| Compound | Space group | System | Theory | Remark | Result | observed |
|---|---|---|---|---|---|---|
| D8₈ Mn$_5$Si$_3$ | - | - | r2SCANh | - | unit-cell parameter a 7.022 Å; unit cell dimension c 4.875 Å | a = 6.898, c = 4.802 Å (hexagonal D8_8) |
| Na$_2$MoO$_4$ (disodium molybdate) | #227 | - | GGA-PBEsol | - | optical permittivity ε$_{opt}$ 2.94 | - |
| zincblende boron monophosphide | #216 | - | r2SCAN+D4 | without LO-TO splitting | top zone-centre optical mode 828 1/cm | highest zone-centre phonon = 794 cm⁻¹ (zinc blende, 300 K, Raman scattering) |
| Cr2GaC | P63/mmc | - | BEEF-vdW | - | C$_{33}$ 296 GPa; C$_{44}$ 118 GPa; C$_{66}$ 112 GPa | - |
| GaBr$_3$ (gallium(III) bromide) | #14 | - | optB88-vdW | - | unit-cell parameter a 8.886 Å; b 5.540 Å; unit cell dimension c 10.939 Å; lattice parameter β 107.63 degrees | - |
| hexagonal holmium manganite | #185 | - | optB88-vdW | - | unit-cell parameter a 6.091 Å; unit cell dimension c 11.493 Å | a = 6.141, c = 11.434 Å (X-ray diffraction) |
| ZnGdCsTe$_3$ | #63 | - | BEEF-vdW | - | unit-cell parameter a 4.516 Å; b 17.331 Å; unit cell dimension c 11.947 Å | a = 4.416, b = 16.715, c = 11.699 Å (153 K, diffraction, on the paper's own axes) |
| mullite-type Mn$_2$BiO$_5$ | - | - | LDA | - | calculated smallest direct gap 0.45 eV | band gap = 1.2 eV (approximate value) |
| BaMgF$_4$ (barium magnesium tetrafluoride) | #36 | - | r2SCAN+rVV10 | - | total (electronic + ionic) dielectric constant 9.9 | BaMgF4 (Cmc21): static permittivity = 10 (film) |
| pyrite-type ruthenium diselenide | - | - | HSEsol | - | calculated smallest direct gap 1.56 eV | - |
| TiCl$_4$ (titanic chloride) | #14 | - | PBE0 | - | calculated band gap 5.76 eV | - |
| BaV$_2$O$_8$Se | #62 | based on the r2SCAN crystal structure | PBE0 | - | calculated band gap 4.00 eV | band gap = 2.13 eV (powder, UV-vis diffuse reflectance) |